r2SCAN meta-GGA run on fcc gold finished: atomic volume = 17.6 A^3/atom; vs lab value: volume = 16.96 Å³/atom (diffraction)
DFT (PBEsol) run on CaSnO3 (space group R-3), at 9 GPa finished: atomic volume = 12.6 A^3/atom; vs lab value: CaSnO3 (R-3) at ambient pressure: volume = 13.29 Å³/atom (diffraction)
DFT-LDA run on trigonal PbSiCSn (space group P3m1), under 4 GPa finished: atomic volume = 18.2 A^3/atom
DFT (PBEsol) run on orthorhombic KScHf2O6 (space group Amm2) finished: atomic volume = 13.7 A^3/atom
DFT (PBE) run on trigonal In3NPAs (space group P3m1), +3% (0001) biaxial strain finished: atomic volume = 24.8 A^3/atom
PBE+U run on BaNiV2O7 (space group Pmmn) finished: atomic volume = 15.2 A^3/atom
r2SCAN meta-GGA run on HfNbAlC (space group P-3m1), +1.5% uniaxial strain along [0001] finished: atomic volume = 15.6 A^3/atom
r2SCAN meta-GGA run on Ag3Ga4 (space group Amm2) finished: atomic volume = 17.7 A^3/atom
PET-OMat-S (machine-learned potential) run on monoclinic Sc5YN6 (space group C2/m), +1% strain applied along the [100] axis finished: atomic volume = 12.2 A^3/atom
PET-OMAD-S (machine-learned potential) run on tetragonal Cr5B3 (space group I4/mcm), -3.6% strain applied along the [001] axis finished: atomic volume = 8.8 A^3/atom; vs lab value: unstrained Cr5B3 (I4/mcm): volume = 9.91 Å³/atom (diffraction)
MACE-MPA-0 (machine-learned potential) run on cubic ordered In0.75Ga0.25P (space group P-43m) finished: atomic volume = 25.2 A^3/atom
PET-OMAD-S (machine-learned potential) run on hexagonal IrAl5Cu (space group P-6m2), +4.5% (0001) biaxial strain finished: atomic volume = 15.5 A^3/atom
SevenNet-l3i5+D3(BJ) (machine-learned potential) run on orthorhombic Sr2ScNbO6 (space group Amm2) finished: atomic volume = 13.6 A^3/atom
DFT (PBE) run on Nb4FeSi (space group P4/mcc) finished: atomic volume = 16.3 A^3/atom
DFT (PBE) run on In3GaN4 (space group Pm) finished: atomic volume = 14.9 A^3/atom
DFT (PBE) run on Zn2Hg2S2TeSe (space group Pm), -1.5% biaxial strain in the (001) plane finished: atomic volume = 26.3 A^3/atom